Simulation summary

zinc-blende indium monoarsenide [F-43m, no. 216], (110) face
functional: r2SCAN+rVV10
surface energy σ: 0.69 J/m2
expt.: surface energy = 0.43 J/m² (single crystal, (110) face, indentation)

Ba2GaN2 (barium gallium nitride) [I4/mmm, no. 139]
functional: r²SCAN
V_zz(Ga): -22.17 10²¹ V/m²
gallium quadrupole asymmetry parameter: 0.00
zero-field NQR transition frequency of Ga-69: 45.83 MHz
Ga-69 QCC: 91.67 MHz

GaAlP2 (gallium aluminum phosphide) [P63mc, no. 186]
functional: r²SCAN
elastic shear modulus: 54 GPa
modulus of elasticity in tension: 134 GPa

Cu3InTe2I2 [P-4m2, no. 115]
functional: r²SCAN
magnetic moment: 0.00 μB per atom

Sc3CoC4 [Immm], spin-orbit: if heavy
functional: r²SCAN
electrical resistivity of a square nanowire 8 nm wide at room temperature (r2SCAN, with any SOC correction): 32.6 micro-ohm cm

TaWRe2 intermetallic [Fm-3m, no. 225]
functional: r²SCAN
magnetic moment: 0.00 μB per atom

LaRu2Sn2 [P4/nmm], (100) surface
functional: r²SCAN
surface energy σ: 1.20 J/m2

Na2GeSi3P6 [C2, no. 5], temperature: 300
functional: r²SCAN
κ_ph ∥ c (300 K, BTE, r2SCAN): 0.50 W/mK

B-vanadia
functional: r2SCANh
calculated direct band gap: 2.65 eV
D_calc: 4.27 g/cc
E_compound − E_competing phases: 57 meV/atom
expt.: V2O5 (Pmmn): smallest direct gap = 2.3 eV (powder, diffuse reflectance), density = 3.35 g/cm³ (298 K)

SmWO3N [P-1, no. 2]
functional: r²SCAN
E_f: -2.54 eV/atom

OsMo2Te4 (osmium molybdenum telluride) [P-1, no. 2], temperature: 300, grain: 20
functional: r2SCAN+rVV10
max. principal κ_L (300 K, BTE, r2SCAN): 7.90 W/mK
κ_L (avg., isotopically pure, 300 K, r2SCAN-BTE): 7.58 W/mK
four-phonon scattering fraction for heat-carrying modes at room temperature from the Boltzmann transport equation with r2SCAN: 1.8 %
mean free path above which phonons carry half of the heat at room temperature (Boltzmann transport, r²SCAN): 161.3 nm
κ_L along a at room temperature (BTE, r2SCAN): 7.40 W/mK
κ_L along b at room temperature (r2SCAN, phonon BTE): 7.46 W/mK

LuCuZn2Te3Se [R3m, no. 160]
functional: r2SCAN+rVV10
volume: 26.3 Å^3/atom